DFT results

sulvanite Cu3NbSe4
functional: LDA
lattice constant a: 5.511 angstrom
expt.: a = 5.654 Å (powder)

tetragonal BiOI
functional: r²SCANh
remark: the highest polar mode's
TO(Γ) frequency: 461 cm⁻¹

Mg10Si3O14(OH)4 [Pnn2]
functional: r²SCAN0
bulk modulus B_0: 161 GPa
expt.: Mg10Si3O14(OH)4 (superhydrous phase B, Pnnm): bulk modulus 142.6 GPa (quartz pressure standard, diamond anvil cell)

Zn3In2S6 [P3m1], structure from r2SCAN with the rVV10 vdW correction
functional: CAM-B3LYP
theoretical E_g^dir: 3.06 eV
expt.: band gap 2.8 eV (optical absorption)

spinel ZnGa2O4
functional: revPBE+D3
remark: the highest polar mode's
TO(Γ) frequency: 540 cm⁻¹

PdSn2 [I41/acd]
functional: r²SCANh
lattice constant a: 6.543 angstrom
cell length c: 24.220 angstrom
expt.: a = 6.491, c = 24.353 Å (diffraction)

YMnO3 [P63cm]
functional: optB86b-vdW
magnetic moment: 0.3 Bohr magnetons per atom
expt.: YMnO3 (hexagonal, P63cm): saturation moment per atom 0.04 μB (in a saturating field, average per Mn over oxygen-deficient strained film on Al2O3 with coexisting ferromagnetic and antiferromagnetic regions, SQUID magnetometry)

filled skutterudite LaFe4Sb12
functional: vdW-DF-cx
magnetic moment: 0.1 Bohr magnetons per atom